Simulation summary

Q: What does PET-OMAD-S (machine-learned potential) give for ordered Sc0.5In0.5N [P4/mmm]?
A: The bulk modulus K is 182 GPa.

Task: estimate the PBE result for NbMo2Al [P4/mmm].
Answer: cell volume per atom 16.4 A^3/atom

Q: What does PBEsol give for BeCdSSe [P3m1]?
A: The Debye characteristic temperature from elastic data is 282.7 K.

Q: What does PET-OMAD-S (machine-learned potential) give for scheelite-type CaMoO4 [I4_1/a]?
A: The cell volume per atom is 12.8 A^3/atom.
In experiments on CaMoO4 (I41/a), the volume is 12.98 Å³/atom (diffraction).